Simulation summary

When IrNi (P4/mmm) is calculated with DFT-PBE, the ρ is 16.33 g/cm3, the average nearest-neighbor distance ⟨d_NN⟩ is 2.602 Å, the average distance d_avg from Ir to the 12 nearest atoms is 2.624 Å and the average distance d_avg from Ni to the 12 nearest atoms is 2.624 Å. When P substituting for C (site 3 of 5) in SnSi4C5 (P3m1) (1 in 20) is calculated with PET-MAD-S 1.6+D3(BJ) (machine-learned potential), the substitution energy is 0.7 eV. When BiNaSeTe (P3m1) is calculated with DFT-HSE06, the calculated largest eigenvalue gap in the neighborhood of the Fermi level is 1.081 eV and the calculated ε(lowest unoccupied) − ε(highest occupied) is 1.081 eV. We ran SevenNet-0 (machine-learned potential) on Sc9B3In2Sn (P-3m1) and found that its transverse wave speed c_T in a polycrystalline solid is 1.911 km/s and its θ_D from elastic constants is 234.9 K. We ran DFT-PBE on V_Hf^× (site 1 of 2) in Hf3N4Ti (I4/mmm) (cell size N_atoms = 32) and found that its mean outward NN displacement Δr around the defect is 0.059 Å and its largest displacement magnitude among host-lattice atoms is 0.124 Å. Experiment gives Mg0.5Zn0.5O (alloy) a band gap of 4.5 eV (film). We ran PBEsol+D3(BJ) on MgO2Zn (R-3m) and found that its calculated largest eigenvalue gap in the neighborhood of the Fermi level is 2.558 eV and its calculated ε(lowest unoccupied) − ε(highest occupied) is 2.558 eV. We ran DFT-PBE on Cu_i^× in Pb3SSeTe (P3m1) (24-atom cell, chemical potentials of the pure elements) (remark: doubtful: it includes the strain energy of another functional's geometry) and found that its ΔE_f is 1.1 eV. When Sb substituting for Te in a sheet of WSTe (8.33% Sb) is calculated with DFT-r2SCAN (remark: doubtful), the total spin moment per cell is 0.000 μB and the largest on-site spin moment is 0.000 μB. We ran PBE+D3(BJ) on P_S (next to 3 Zr) in MoS4Zr (P-6m2) (-1.6% (0001) epitaxial strain, dopant fraction 1/16) and found that its electronic DOS in a window of about ±0.4 eV centered on the Fermi energy is 0.264 states/eV per atom. When Bi_Ti (site 1 of 2) in HfN4NbTi2 (P3m1) (site fraction 1/8) is calculated with DFT-PBE, the substitution energy is 8.1 eV. When ZrC (Fm-3m) is measured, the volume is 12.98 Å³/atom (298 K, diffraction). When cubic zirconium carbide is calculated with r²SCAN+D3(BJ)-ATM, the average volume per atom is 13 A^3/atom. We ran DFT-PBEsol on the (11-20) surface plane of potassium lutetium tetrafluoride (KLuF4) (R-3m) (thickness t = 3.9 Å) and found that its surface energy γ is 0.3 J m-2. We ran PET-OMat-S+D3(BJ) (machine-learned potential) on GaInSe2 (Pm) and found that its average volume per atom is 27 A^3/atom. We ran DFT-PBEsol on CdCoGeNi (P4mm) and found that its K_0 is 153 GPa. In the lab, AlN (P63mc) shows an ionisation energy of 9.5 eV (air-exposed epitaxial film, unchanged after sputter and anneal, synchrotron ARUPS). When the (110) surface plane of aluminum nitride (AlN) (F-43m) (thickness t = 13.9 Å) is calculated with DFT-PBE, the E_vac − E_VBM is 5.6 eV. When the (11-20) surface plane of As3Ga2In3P2 (R3m) (thickness t = 6.2 Å) is calculated with PET-OMat-S (machine-learned potential), the surface energy γ is 0.5 J m-2.